At the MACE-MPA-0 (machine-learned potential) level, V5Os (space group Cmmm, No. 65) shows a volume of 13.6 Å³ per atom. According to DFT (r2SCAN), Ti4CuAgAl6 (space group C2/m) has a density of states within about 0.4 eV of the Fermi level of 0.484 states/eV per atom, a highest zone-centre vibration of the computed cell of 369.9 cm⁻¹ and an energy of mixing from Ti2AgAl3 and Ti2CuAl3 in the Cmmm structure of 5.633 meV/atom. When CuAl (body-centered orthorhombic) is measured, the band gap is 0 eV (metallic, no gap). According to N12, CuAl (space group P2/m) has a theoretical band gap of 0.00 eV. At the DFT (r2SCAN) level, LaAuO2 (space group R-3m, No. 166) (+1% biaxial strain in the (0001) plane) shows a lowest optical phonon at the zone centre (negative if imaginary) of 80.93 cm⁻¹. Measurements on unstrained GeO2 (rutile, P42/mnm) find a band gap of 4.68 eV (10 K, optical absorption). At the hybrid DFT (HSE06) level, rutile GeO2 (space group P42/mnm) (+1% uniaxial strain along [001]) shows a theoretical smallest direct gap of 3.576 eV. According to hybrid DFT (HSE06), Ga4AsBi3 (space group P-43m, No. 215) has a volume of 29.6 Å³ per atom. At the HSEsol+SOC level, InYAl (space group P6_3/mmc, No. 194) shows a density of states within about 0.2 eV of the Fermi level of 0.342 states/eV per atom. At the hybrid DFT (HSE06) level, Y3O (space group P6_322, No. 182) (remark: doubtful: it includes the strain energy of another functional's geometry) shows an energy of formation of -1.43 eV per atom.